Simulation summary

Within r2SCAN, B1 strontium sulfide is found to have a theoretical E_g of 2.9 eV. Experimentally, SrS (Fm-3m) has a band gap of 4.1 eV. Within r2SCAN, TlPd in Pm-3m is found to have a theoretical E_g of 0.0 eV. marcasite-type iron diselenide in Pnnm was studied in HSE06, where its theoretical E_g equals 1.6 eV. When it is measured, the band gap is 1.0 eV (orthorhombic). NiAs-type barium oxide was studied in r2SCAN, where its theoretical E_g equals 2.9 eV. When BaO (Fm-3m) is measured, the band gap is 4.2 eV (single crystal).